Computed values

r²SCAN run on ZnW6O12 in R-3, (21-31) surface finished: surface energy = 1.8 J/m²
r²SCAN run on SrIr2As2 in No. 139, (001) surface plane finished: adsorption energy of S by r2SCAN = -1.48 eV
r²SCAN run on Sc2BiSb in No. 123 finished: volume = 26 Å³ per atom
r²SCAN run on Ni4Cu20Be22PbSn in P4mm finished: formation energy = -0.1 eV per atom
r²SCAN run on ScVO3 in R-3 finished: density = 4.40 g/cm³, energy above competing phases = 57 meV/atom, cohesive energy = 6.63 eV/atom
r²SCAN+rVV10 run on NaLi10Ca4NbSi4S20 in No. 5 finished: volume = 20 Å³ per atom
r²SCAN run on Ta2W3Zn in No. 129 finished: volume = 16 Å³ per atom
r²SCAN+U run on Sr3Ti2O7 in No. 25 finished: volume = 14 Å³ per atom; vs measured: Sr3Ti2O7 (I4/mmm): volume 12.92 Å³/atom (diffraction)
r²SCAN run on Sc2MnRh in No. 225, (110) surface plane finished: surface energy = 1.4 J/m²
a hybrid's calculation of manganese's light (HSE06 ΔSCF on r²SCAN+U's structure, scaled to measurement) run on Na6Ag4Mg5Si5O20 in Pc finished: energy of Mn²⁺'s emission = 2.28 eV
HSE06 run on Li2Mg2Hf3N6 in No. 166 finished: theoretical least direct gap = 3.30 eV, theoretical band gap with spin-orbit coupling = 2.36 eV
r²SCAN+rVV10 run on In8Se7S5 in No. 44 finished: density = 5.16 g/cm³, energy above competing phases = 19 meV/atom, cohesive energy = 3.47 eV/atom